Calculated properties

Task: estimate the PBEsol0 result for the tetragonal Li₃PS₄ (100) surface (I4̄2m) (t_film = 13.9 Å).
Answer: electron affinity (EA) 2.96 eV

Q: What does r2SCAN give for the hexagonal Na₃P (0001) surface (P6₃/mmc) (t_film = 13.2 Å)?
A: The electron affinity (EA) is 1.77 eV.

Task: estimate the rev-vdW-DF2 result for the t-HfO₂ (100) surface (t_film = 7.1 Å).
Answer: electron affinity (EA) 2.39 eV
Experiment gives HfO2 (phase not stated) an electron affinity of 2.7 eV.

Task: estimate the PBEsol result for the hexagonal YTeCl (112̄0) surface (P6₃mc) (t_film = 6.4 Å).
Answer: electron affinity (EA) 3.46 eV

Q: What does WC give for the wurtzite HgS (101̄0) surface (t_film = 10.8 Å)?
A: The electron affinity (EA) is 4.71 eV.

Task: estimate the HSE06@PBE result for the zinc-blende ZnSe (110) surface (t_film = 10.0 Å).
Answer: electron affinity (EA) 3.58 eV
In experiments on the (110) surface of ZnSe (F-43m), the electron affinity is 4.12 eV ((110) face, photoemission ionisation energy minus band gap).

Task: estimate the PBE result for the rhombohedral CdHgTe₂ (112̄0) surface (R3m) (t_film = 7.1 Å).
Answer: electron affinity (EA) 4.09 eV

Task: estimate the rev-vdW-DF2 result for a sheet of WMo₂S₆.
Answer: electron affinity (EA) 4.29 eV

Q: What does HSE06 give for a sheet of W₆PS₅Se₆ (middle impurity pair) (remark: doubtful: a missing or small moment may come from starting with too little spin, or none)?
A: The electron affinity (EA) is 5.10 eV.

Q: What does HSE06 give for a sheet of tetragonal CuCl (P4₂/ncm) (1L nanosheet)?
A: The electron affinity (EA) is 2.74 eV.

Task: estimate the HSEsol result for the (010) surface of Sn2Sb2Se5 (Cm) (11.8 Å film).
Answer: electron affinity (EA) 3.76 eV

Q: What does PBE give for a sheet of Ge₃Sb₆Se₂STe₉ (remark: doubtful)?
A: The electron affinity (EA) is 4.66 eV.

Q: What does PW91 give for the orthorhombic GaAl₂P₃ (010) surface (Imm2) (t_film = 5.8 Å)?
A: The electron affinity (EA) is 4.98 eV.

Q: What does PBE give for a sheet of Hf₂PSe₂Cl?
A: The electron affinity (EA) is 5.16 eV.

Task: estimate the PBE+D3 result for a sheet of rhombohedral AsSbSTe₂ (R3m) (3-layer stack) (remark: doubtful).
Answer: electron affinity (EA) 3.93 eV

Q: What does PBE give for the orthorhombic ZrGeO₄ (010) surface (Cmmm) (t_film = 13.4 Å)?
A: The electron affinity (EA) is 6.06 eV.

Task: estimate the r2SCAN result for the (11-20) surface of CuPt-ordered GaAlAs2 (R3m) (6.0 Å film).
Answer: electron affinity (EA) 4.87 eV

Task: estimate the PBE result for the (010) surface of Al2GeSiO7 (Cm) (3.9 Å film).
Answer: electron affinity (EA) 4.54 eV

Q: What does optB88-vdW give for the trigonal In₅GaN₆ (101̄0) surface (P31m) (t_film = 5.2 Å)?
A: The electron affinity (EA) is 5.06 eV.

Task: estimate the HSE06@PBE result for the wurtzite ZnO (101̄0) surface (P6₃mc) (t_film = 11.4 Å).
Answer: electron affinity (EA) 4.85 eV
When it is measured, the electron affinity is 4.6 eV (single crystal, (10-10) face, sputtered and annealed, extrapolated to time zero after annealing, ARUPS).

Q: What does LAK give for the trigonal InGaSb₂ (112̄0) surface (P3m1) (t_film = 8.9 Å)?
A: The electron affinity (EA) is 3.70 eV.

Task: estimate the PBEsol result for the (110) surface of chalcopyrite CuInSe2 (I-42d) (4.2 Å film).
Answer: electron affinity (EA) 4.14 eV
When CuInSe2 (I-42d) is measured, the electron affinity is 4.58 eV.

Task: estimate the PW91 result for the rock-salt PbS (001) surface (t_film = 8.9 Å).
Answer: electron affinity (EA) 3.43 eV
In experiments on PbS (Fm-3m), the electron affinity is 4.6 eV (300 K).

Task: estimate the PBEsol result for the hexagonal SiC (101̄0) surface (P6₃/mmc) (t_film = 4.9 Å).
Answer: electron affinity (EA) 5.79 eV
As measured, SiC (4H, P63mc) has an electron affinity of 3.2 eV.